DFT results

Task: estimate the PBEsol result for Li2GaRhO4 (P2/m).
Answer: directionally averaged hole effective mass (harmonic mean) 1.880 mₑ, modulus of rigidity (Hill average) 67.76 GPa, Hill-averaged Young's modulus 173.3 GPa, ν (Hill average) 0.279 and longitudinal sound velocity vl (polycrystalline) 6.217 km s⁻¹

Task: estimate the r2SCAN result for LiAuS (Cmme).
Answer: average high-frequency dielectric constant 5.948 and orientationally averaged refractive index in the long-wavelength limit 2.439

Task: estimate the PET-OMat-S (machine-learned potential) result for Ga5P4Sb (I-4).
Answer: formation enthalpy -0.34 eV/atom

Task: estimate the PET-MAD-S 1.6 (machine-learned potential) result for NaLiZrSe3 (C2/m) (-1.6% biaxial strain in the (001) plane).
Answer: lowest zone-center optical phonon frequency (negative if imaginary) 60.11 cm^-1

Task: estimate the r²SCAN+D3(BJ)-ATM result for Hg6S2TeSe3 (P1).
Answer: formation enthalpy -0.23 eV/atom

Task: estimate the TASK result for Al2PAs (R3m) (+1.5% biaxial strain in the (0001) plane).
Answer: calculated bandgap energy 2.37 eV

Task: estimate the r²SCAN+SOC result for LuSc3S4F4 (I4mm).
Answer: volume 14.2 A^3/atom

Task: estimate the PBEsol result for Sr3BiO (Pm-3m).
Answer: DOS near EF (about ±0.2 eV) 0.560 states/eV per atom, modulus of rigidity (Hill average) 23.01 GPa, Hill-averaged Young's modulus 58.29 GPa, elastic stiffness c11 68.65 GPa, elastic stiffness c12 28.10 GPa and elastic stiffness c44 25.04 GPa

Task: estimate the rVV10 result for WMo2SSe5 (Cm).
Answer: formation enthalpy -0.62 eV/atom

Q: What does vdW-DF-cx give for MgSn3 (Pm-3m)?
A: The volume is 25.9 A^3/atom.

Task: estimate the r2SCAN result for TaNi3 (Pm-3n).
Answer: volume 12.3 A^3/atom
In the lab, TaNi3 (Pmmn) shows a volume of 12.22 Å³/atom (diffraction).

Task: estimate the rev-vdW-DF2 result for KAlS2 (I-42d).
Answer: lowest zone-center optical phonon frequency (negative if imaginary) 77.94 cm^-1

Task: estimate the PBEsol result for MnTa2O6 (manganese(II) tantalate) (C2/m) (on the lattice of MnV2O6).
Answer: maximum site-projected spin moment 4.017 μ_B

Task: estimate the PET-OMat-S (machine-learned potential) result for Ge5SSe2Te2 (R3m) (+1% biaxial strain in the (0001) plane).
Answer: energy relative to the unstrained structure 1.017 meV/atom and mean in-plane stress σ∥ (positive = tensile) 0.648 GPa

Q: What does r2SCAN give for Ca4Mg2SbAsBi2 (Cm) (remark: without LO-TO splitting)?
A: The maximum zone-center phonon frequency (no LO-TO splitting) is 272 cm^-1.

Task: estimate the r²SCAN+D3(BJ) result for GaAl3As4 (P3m1).
Answer: average high-frequency dielectric constant 8.915 and orientationally averaged refractive index in the long-wavelength limit 2.986
Measurements on Al0.75Ga0.25As (alloy, F-43m) find a refractive index of 3.027 (film, at 1550 nm, m-line grating coupling).